According to DFT-r2SCAN, Zn4SeTe3 in R3m has an average volume per atom of 27 A^3/atom.

At the rVV10 level, Sn2Se in Cmcm (P = 2 GPa) shows an average volume per atom of 32 A^3/atom.

According to DFT-HSE06, MoVNb in P3m1 has an incompressibility of 214 GPa. Experiment gives MoVNb (alloy, Im-3m) a bulk modulus of 223.1 GPa (from elastic constants measured by in-situ neutron diffraction).

At the DFT-PBEsol level, η-AuSn4 in Ccce (-0.8% uniaxial strain along [001]) (remark: without LO-TO splitting) shows a highest phonon wavenumber at q = 0 (without LO–TO splitting) of 141 1/cm.

According to DFT-PBEsol, Ta2WVC2 in Pm has an incompressibility of 274 GPa.

According to MS0, Ta4Nb2Mo3W3 in I4/mmm has a formation energy per atom of -0.1 eV per atom.

According to r2SCAN+D3(BJ), 3R-zinc indium sulfide ((0001) in-plane biaxial strain of +0.5%) has an average volume per atom of 23 A^3/atom. Experimentally, unstrained ZnIn2S4 (R3m) has a volume of 22.65 Å³/atom (diffraction).

According to r2SCAN-L, SrMg2Sn2 in I4/mmm (+2.4% uniaxial strain along [110]) has a density of states N(E) averaged over approximately EF ± 0.2 eV of 0.290 states/eV per atom, a strain-induced change in total energy of 1.918 meV atom⁻¹ and an axial stress under uniaxial loading (tensile positive) of 0.999 GPa.

At the DFT-r2SCAN level, Hg2BeMgS4 in I-42m shows a static dielectric constant of 14.

According to DFT-r2SCAN, In4TlI2Br3 in Imm2 has a reciprocal of the direction-averaged inverse hole effective mass of 0.319 m₀, a highest Γ-point phonon frequency of the simulation cell of 97.95 1/cm and a mixing energy relative to TlIn4I5 and TlIn4Br5 in the Immm structure of 7.748 meV atom⁻¹.

At the DFT-r2SCAN level, WBaS4 in I41/amd shows an average volume per atom of 32 A^3/atom.

At the PBEsol+SOC level, CuAcTeO6 in P312 shows a maximum spin magnetic moment on a single atom of 0.886 μB and a largest single-atom μ_orb (magnitude) of 0.080 μB.